When EuAg2Ga (space group Pnma, #62) is calculated with PBE+U, the E_f is -0.31 eV atom⁻¹.

When Ge2ScSb3Se8 (space group C222) is calculated with PET-OMat-S (machine-learned potential), the E_f is -0.38 eV atom⁻¹.

We ran DFT (r2SCAN) on LuTaO4 (lutetium tantalate) (space group P-4m2, #115) and found that its E_f is -3.33 eV atom⁻¹.

When CuAl2-type Zr2Ni is calculated with DFT-PBEsol (remark: doubtful: it includes the strain energy of another functional's geometry), the E_f is -0.35 eV atom⁻¹. Experiment gives it a formation enthalpy of -0.386 eV/atom (powder, calorimetry).

When In3GaAs4 (space group R3m, #160) is calculated with WC (remark: doubtful: it includes the strain energy of another functional's geometry), the E_f is -0.23 eV atom⁻¹.

When ReNiGe (space group F-43m) is calculated with DFT-PBEsol, the E_f is 0.48 eV atom⁻¹.

When fluorite-type titanium hydride is calculated with SevenNet-l3i5 (machine-learned potential), the E_f is -0.49 eV atom⁻¹. In experiments on it, the formation enthalpy is -140 kJ/mol, or -0.483 eV per atom.

When HfZrSi2O8 (space group C2/m, #12) is calculated with DFT-PBEsol, the E_f is -2.96 eV atom⁻¹.